crystal, space group, case, experiment, theory, volume [Å^3/atom]
KNbS2, P6_3/mmc, -, volume = 19.65 Å³/atom (diffraction), PW91, 20.5
ordered Sn0.5Ge0.5O2, Pmn2_1, (001) plane strained biaxially by -2.4%, -, PET-OMat-S (machine-learned potential), 10.9
ThZr2O6, P-31m, -, -, SevenNet-0 (machine-learned potential), 14.6
ordered Ge0.5Si0.5O2, C2, uniaxially strained by -1.5% along [100], -, PET-MAD-S 1.6 (machine-learned potential), 15.3
Fe3CoPt2, P3m1, -, -, PET-OMat-S (machine-learned potential), 13.2
Sn3SSe5, R3, -, -, PBE+D3(BJ), 25.1
Ti4Co5Pt, P4/mmm, +1% biaxial strain in the (001) plane, -, PBE, 13.2
γ-InSe, R3m, -, -, vdW-DF2, 34.1